Calculated properties

When Pt5MnAs (P4/mmm) is calculated with r2SCAN, the density is 16.59 g/cm³, the energy above competing phases is -5 meV/atom, the cohesive energy is 5.36 eV/atom and the states at Fermi level is 0.40 per eV per atom.

We ran r²SCAN+rVV10 on AlY3O6 (R-3) and found that its shear modulus is 70 GPa and its Young's modulus is 184 GPa.

When hexagonal Laves phase zirconium dialuminide is calculated with r2SCAN, the adsorption energy of O by r2SCAN is -2.558 eV.

We ran the study of doping limits (r²SCAN+rVV10, against HSE06's band edges) on TcP3 (Pnma) and found that its n-type doping limit below the conduction-band bottom is -0.42 eV and its p-type doping limit above the valence-band top is -0.65 eV.

We ran r2SCAN on MgF2 (Pa-3) and found that its volume is 10 Å³ per atom. Measurements on MgF2 (P42/mnm) find a volume of 10.88 Å³/atom (diffraction).

When the (100) surface of Li2SnTeO6 (Pnn2) is calculated with r²SCAN+rVV10, the semilocal electron affinity is 4.91 eV and the semilocal ionisation energy is 8.30 eV.

We ran r2SCAN on Ba2LaCu4O8 (Cmmm) and found that its volume is 14 Å³ per atom.

When calcium metagermanate wollastonite (P-1) is calculated with HSE06, the calculated band gap is 5.4 eV.

When the (001) surface of tetragonal SrSnO3 (I4/mcm) is calculated with r2SCAN, the surface energy is 1.3 J/m².

We ran HSE06 on MoTiN2 (Pnma) and found that its calculated band gap is 0.0 eV.

When WZr2O6 (C2/m) is calculated with r²SCAN+U+rVV10, the largest atomic moment is 0.96 μB, the magnetisation is 0.00 T and the lead of parallel spins over the best other order is -5 meV per magnetic atom.

We ran rev-vdW-DF2 on Ta3Te2(001) surface (I4/mmm) and found that its work function is 4.0 eV.

When TaSe4(110) surface (P4/mcc) is calculated with r2SCAN, the surface energy is 0.1 J/m².

When Ni2SiAs (Pbca) is calculated with r2SCAN, the shear modulus is 66 GPa and the Young's modulus is 175 GPa.

We ran HSEsol on SrCu2GeSe4 (Ama2) and found that its calculated least direct gap is 1.93 eV, its calculated band gap with spin-orbit coupling is 1.80 eV, its density is 5.40 g/cm³ and its energy above competing phases is -13 meV/atom. As measured, it has a density of 5.279 g/cm³ (orthorhombic, single crystal, from X-ray cell).

When Pt3OsSi4 (Pm) is calculated with r2SCAN, the formation energy is -0.6 eV per atom.